DFT results

formula & space group & case & theory & calculated electronic band gap [eV] & expt. \\
\hline
Lu4PAsBi2 & P2/m & - & DFT (r2SCAN) & 0.00 & - \\
ZrCu2Ga & Fm-3m & -2.25% uniaxial strain along [111], other dimensions held & DFT-PBEsol & 0.00 & - \\
rhombohedral VTiCN & R3m & at a pressure of 7.5 GPa & hybrid DFT (HSE06) & 0.00 & - \\
Na3Li3TePo2 & Imm2 & +2.25% uniaxial strain along [001] & HISS+SOC & 2.07 & - \\
tetragonal BaInSiF & P4/nmm & - & hybrid DFT (HSE06) & 0.00 & - \\
monoclinic Cd$_{4}$Zn$_{2}$Se$_{3}$STe$_{2}$ & C2 & - & PBE0-1/3 & 2.50 & - \\
Cd4SSe2Te & R3m & +2% biaxial strain in the (10-10) plane, other dimensions held & hybrid DFT (HSE06) & 0.67 & - \\
monoclinic K$_{2}$AuCuS$_{2}$ & C2/m & in the unit cell of K$_{2}$AuCuSe$_{2}$ & DSH & 3.55 & - \\
trigonal SrMgCu$_{2}$Ga$_{2}$ & P$\bar{3}$m1 & in the unit cell of SrMgAu$_{2}$Ga$_{2}$ & LDA (VWN) & 0.00 & - \\
Au2Cu3 & I4/mmm & - & LAK & 0.00 & - \\
tetragonal TaRu$_{3}$Ge$_{2}$ & P4/mmm & - & DFT (LDA) & 0.00 & - \\
hexagonal ordered W$_{0.5}$Mo$_{0.5}$S$_{2}$ & P$\bar{6}$m2 & +3% biaxial strain parallel to (0001) & DFT (LDA) & 0.32 & unstrained W0.5Mo0.5S2 (alloy, P63/mmc): band gap 1.4 eV (photoluminescence at ambient conditions) \\
rhombohedral BeHg$_{2}$ZnTe$_{4}$ & R3m & -1.2% biaxial strain parallel to (10$\bar{1}$0) & GW (G0W0@r²SCAN) & 0.88 & - \\
Ta3Nb3As3Sb2P & C2 & -2.25% biaxial strain in the (001) plane, other dimensions held & DFT-PBEsol & 0.00 & - \\
hexagonal MgHf$_{4}$InC$_{2}$ & P$\bar{6}$m2 & - & hybrid DFT (HSE06) & 0.00 & - \\
Ga7PAs4Sb2 & R3m & - & hybrid DFT (HSE06) & 0.44 & - \\
orthorhombic TaNb$_{2}$Pd$_{6}$Al$_{3}$ & Cmmm & - & OFR2 & 0.00 & - \\
orthorhombic InGa$_{2}$Sb$_{3}$ & Cmc2$_{1}$ & - & DFT-PBEsol & 0.00 & - \\
MgGa2Te4 & I-4 & - & DFT-PBEsol & 1.31 & - \\
orthorhombic Ag$_{2}$ZnSn & Cmmm & - & BEEF-vdW & 0.00 & - \\
monoclinic ordered Mg$_{0.5}$Cd$_{0.25}$Hg$_{0.25}$Se & Pm & - & hybrid DFT (HSE06) & 1.74 & - \\
Nb5TiCN5 & P3m1 & - & r²SCAN+rVV10 & 0.00 & - \\
GaAl3BAs5 & R3m & - & evGW@r²SCAN & 1.25 & - \\
tetragonal Cd$_{2}$SiS$_{4}$ & I$\bar{4}$2m & under uniaxial strain of +3% in the [100] direction, other dimensions fixed & DFT-PBEsol & 1.97 & - \\
tetragonal Mg$_{4}$HfAg & P4/mmm & - & hybrid DFT (HSE06) & 0.00 & - \\
tetragonal ordered Hf$_{0.5}$Ti$_{0.5}$O$_{2}$ & I4$_{1}$/amd & - & hybrid DFT (HSE06) & 5.24 & Hf0.5Ti0.5O2 (orthorhombic, Pbcn): optical gap 3.42 eV (film, annealed, indirect allowed transition, XPS Hf:Ti 0.38:0.62, optical absorption) \\
wurtzite CdO & - & Cmc21 symmetry before relaxation & WC & 0.00 & CdO (Fm-3m): optical gap 2.29 eV (polycrystal, direct, Burstein-shifted, electron concentration 0.9 to 1.6e20 cm-3, photocurrent quantum yield spectra) \\
tetragonal BaAuGa$_{2}$Al & I$\bar{4}$m2 & - & hybrid DFT (HSE06) & 0.00 & - \\
zinc-blende BeTe & - & +1.5% axial strain in the [001] direction & DFT-PBEsol & 1.72 & unstrained BeTe (zinc blende, F-43m): band gap 2.8 eV (300 K, indirect, optical reflection) \\
monoclinic Ag$_{2}$ZnSiS$_{4}$ & Pc & - & DFT (r2SCAN) & 2.25 & band gap 3.28 eV (monoclinic, direct) \\
trigonal ordered Hf$_{0.2}$Ti$_{0.8}$S$_{0.8}$Se$_{1.2}$ & P3m1 & -2.4% axial strain in the [1$\bar{1}$00] direction & r²SCAN+D3(BJ) & 0.00 & - \\
monoclinic Pd$_{2}$Cl$_{5}$F$_{3}$ & Cm & -2.4% biaxial strain parallel to (001) & PBE0 & 2.03 & - \\